intermetallic Mn2Co3Al (space group Cmmm), (010) surface, film thickness 11.9 Å
functional: optB88-vdW
net magnetic moment: 1.36 μB per atom

intermetallic TiMnRhCo (space group F-43m)
functional: WC
net magnetic moment: 1.21 μB per atom

intermetallic Mn2Fe (space group C2/m), (100) surface, film thickness 8.6 Å
functional: DFT-PBEsol
remark: doubtful
net magnetic moment: 0.15 μB per atom

V2Rh3 (space group Immm), (010) surface, 5.4 Å film
functional: DFT-r2SCAN
remark: doubtful: the cells may differ in a second way, such as a distortion that only some of them made, so their differences needn't come from the stated change
net magnetic moment: 0.68 μB per atom

intermetallic CoPtAl2 (space group P21)
functional: r2SCAN+rVV10
net magnetic moment: 0.27 μB per atom

Ca2CrNbO6 (space group P21/c), (010) surface, 11.0 Å film
functional: DFT-HSE06
remark: not the ground state
net magnetic moment: 0.30 μB per atom

intermetallic RuCo3Ni3 (space group R3m), (11-20) surface, film thickness 6.3 Å
functional: DFT-r2SCAN
net magnetic moment: 1.23 μB per atom

EuAl2Ge2 (europium aluminum germanide) (space group P-3m1)
functional: SOGGA
net magnetic moment: 1.37 μB per atom
measured: saturation moment per atom 1.4 μB (trigonal CaAl2Si2-type, single crystal, 2 K, isothermal magnetization)

CsCl-type ScCo, (110) surface, film thickness 6.5 Å
functional: DFT-r2SCAN
remark: doubtful
net magnetic moment: 0.38 μB per atom

Cs2KMoBr6 (cesium potassium molybdenum bromide) (space group Fm-3m)
functional: DD-r2SCANH
net magnetic moment: 0.30 μB per atom

intermetallic Ta2MnOs (space group P4/mmm)
functional: DFT-PBEsol
net magnetic moment: 0.05 μB per atom

Ir2O2F3, (001) film, about 11 Å thick (on the ordered crystal's own axes), with Cl for the outermost F
functional: HSE03
net magnetic moment: 0.14 μB per atom